Calculations on Fe4SbAs3S4 in No. 1 with r²SCAN (remark: doubtful: it includes the strain energy of another functional's geometry) yield an enthalpy of formation of -0.32 eV atom⁻¹.
With r²SCAN, we obtain for marcasite-type OsP2 an atomic volume of 14.8 A^3/atom. As measured, it has a volume of 14.64 Å³/atom (diffraction).
Calculations on a 2D sheet of InGaSeTe in No. 160 (1-layer-thick film) with HSE06@PBE yield a calculated band-gap energy of 2.37 eV.
With r2SCAN+D4, we obtain for delafossite LaCuO2(10-10) surface in No. 166 (d_slab = 7.8 Å) a γ_surf of 1.80 J/m^2.
Calculations on MgZn2O3 in No. 8 with GGA-PBE yield a unit-cell parameter a of 11.94 Å, a b lattice parameter of 3.298 Å, a lattice constant c of 7.745 Å, a mass per unit volume of 4.561 g/cm3, a mean nearest-neighbour distance of 1.994 Å and a conventional unit cell angle β of 104.2 degrees.
Calculations on orthorhombic MnCoSi(100) surface in No. 62 (d_slab = 5.7 Å) with GGA-PBE yield a mean nearest-neighbour distance of 2.301 Å, a slab thickness d between the centres of the outermost atoms of 4.935 Å and a closest atom–atom distance of 2.197 Å.
With GGA-PBEsol, we obtain for a neutral Zn vacancy (site 2 of 2) in MgZn2S3 in P3m1 (24-atom cell) an average outward breathing displacement of the defect's nearest neighbours of -0.020 Å and a greatest distance moved by any host atom of 0.133 Å.
With PET-MAD-S 1.6 (machine-learned potential), we obtain for W2TeCrO12 in No. 6 an atomic volume of 13.4 A^3/atom.